1. K2HgSe2 (I4/mmm): r2SCAN+rVV10 computed Kane energy parameter of the lowest vertical band-to-band transition 0.00 eV
2. Ru3Rh3Ge8 (C2): r²SCAN net magnetization 0.00 μ_B/atom
3. Ba3SrB8S16 (P222): r²SCAN D_calc 3.09 g/cc, energy relative to the most stable decomposition products 24 meV atom⁻¹, cohesive energy 4.86 eV atom⁻¹
4. marcasite RuP2: r²SCAN volume per atom 14.6 Å³ per atom; vs experimental value: volume = 14.42 Å³/atom (diffraction)
5. La2Cd3Sn (P3m1): GGA-PBEsol formation energy from the elements -0.51 eV atom⁻¹
6. YSbTe (P4/nmm): r2SCAN+rVV10, from the optical spectrum Drude plasma frequency 4.51 eV
7. Th2BiSb (P4/mmm): r²SCAN volume per atom 33.3 Å³ per atom
8. TiOF2 (Cc): r2SCAN+rVV10 volume per atom 12.7 Å³ per atom
9. LiBa2AgH6 (P4/mmm), carriers: electrons: HSE06 with spin-orbit coupling where it matters average electron effective mass 0.56 mₑ
10. K2Cr2O7 (Cm): r²SCAN computed band-gap energy 2.78 eV
11. Pb2ZrSn4F16 (C2/c): r2SCAN+rVV10 D_calc 5.83 g/cc, energy relative to the most stable decomposition products 11 meV atom⁻¹, cohesive energy 4.59 eV atom⁻¹
12. BeGeN2 (Pm): a calculation of effective masses (r2SCAN on HSE06's structure, without spin-orbit coupling) average hole effective mass 1.07 mₑ, electron DOS mass 0.31 mₑ, minimum directional electron effective mass 0.25 mₑ, electron effective mass in the heaviest direction 0.38 mₑ, CB to CB+1 separation ΔE at the CBM k-point 0.79 eV, DOS effective mass m_d* for holes 1.29 mₑ
13. Mg3In (Fm-3m), compare: structure: GGA-PBE DFT-PBE atomic volume 22.92 Å³ per atom, PBE formation energy -0.037 eV atom⁻¹
14. PdPt2S6 (P-3m1), temperature: 300: r2SCAN+rVV10 relative weight of four-phonon processes in the scattering of heat-conducting phonons at 300 K (r2SCAN Boltzmann transport) 6 %, phonon mean free path at 50% cumulative lattice thermal conductivity at 300 K (BTE, r2SCAN) 232.3 nm
15. YAgHg (Pmmm): r2SCAN+rVV10 largest principal value of ω_p 4.83 eV, ω_p,max/ω_p,mid 1.3
16. Ta2H7SiAs3O18 (P1): r²SCAN electronic part of the relative permittivity (ε_el) 3.16, lowest Γ-point optical vibrational wavenumber 69 cm-1, frequency of the highest optical mode at the Γ point (LO–TO splitting included) 3717 cm-1
17. Bi2ScO4Cl (P4/mmm): r2SCAN+rVV10 volume per atom 15.5 Å³ per atom
18. CsCd4As3 (P-43m): r²SCAN volume per atom 33.2 Å³ per atom; vs experimental value: CsCd4As3 (P4/mmm): volume = 27.29 Å³/atom (200 K, diffraction)
19. Li7TaO4F4 (I4/mmm): r²SCAN net magnetization 0.00 μ_B/atom
20. SrRh2O4 (P2/m), temperature: 300: Boltzmann equation in PET-MAD (on a structure that the potential relaxed and DFT didn't) phonon MFP at 50% of cumulative κ_L at 300 K from the Boltzmann transport equation with an MLIP 22.0 nm
21. CdTeO3 (Pnma): r²SCAN D_calc 6.68 g/cc, energy relative to the most stable decomposition products 16 meV atom⁻¹, cohesive energy 3.60 eV atom⁻¹; vs experimental value: CdTeO3 (cubic): density = 5.99 g/cm³
22. Mg4BeSi10O25 (Ccc2): r²SCAN electronic part of the relative permittivity (ε_el) 2.26, lowest Γ-point optical vibrational wavenumber -10 cm-1, frequency of the highest optical mode at the Γ point (LO–TO splitting included) 1276 cm-1
23. NaAs (P212121): r2SCAN+rVV10 formation energy from the elements -0.50 eV atom⁻¹; vs experimental value: formation enthalpy = -96.2 kJ/mol (single crystal, 298.15 K)
24. YBiMoO6 (Pca21): r²SCAN electronic part of the relative permittivity (ε_el) 4.89, lowest Γ-point optical vibrational wavenumber 46 cm-1, frequency of the highest optical mode at the Γ point (LO–TO splitting included) 910 cm-1, mean wavenumber of the polar vibrational modes 104 cm-1
25. LaSbN2 (C2/c): r2SCAN+rVV10 with independent particles and HSE06's gap, at long wavelengths long-wavelength birefringence in the independent-particle approximation 0.587, index of refraction n(λ → ∞) at the independent-particle level 3.09
26. B1 ScAs: r²SCAN electrical resistivity due to phonon scattering at 300 K in the direction of highest conductivity, calculated with r²SCAN 18.04 micro-ohm cm, resistivity anisotropy ρ_max/ρ_min (r2SCAN) 1, ρ_ph(77 K) from Ziman's resistivity formula 1.77 micro-ohm cm, temperature coefficient of the phonon-limited resistivity at 300 K in r2SCAN 0.39 % per K, r2SCAN Drude scattering time τ at 300 K 40.3 fs, r2SCAN plasma frequency 2.60 eV
27. K2AuBi (Cmcm): r2SCAN+rVV10 lowest Γ-point optical vibrational wavenumber 24 cm-1, frequency of the highest optical mode at the Γ point (LO–TO splitting included) 160 cm-1, mean wavenumber of the polar vibrational modes 37 cm-1
28. LaCuOSe (P4/nmm): r²SCAN net magnetization 0.00 μ_B/atom
29. SrZnVN3 (Cc): an optimally tuned hybrid with spin-orbit coupling computed band-gap energy 2.84 eV
30. TlIrBr6 (R-3m): rev-vdW-DF2 D_calc 5.16 g/cc, energy relative to the most stable decomposition products 51 meV atom⁻¹
31. Zn5Ga (Cmmm): r²SCAN formation energy from the elements 0.05 eV atom⁻¹
32. Na2HgGeO4 (I-4): r²SCAN D_calc 5.37 g/cc, energy relative to the most stable decomposition products 46 meV atom⁻¹, cohesive energy 3.75 eV atom⁻¹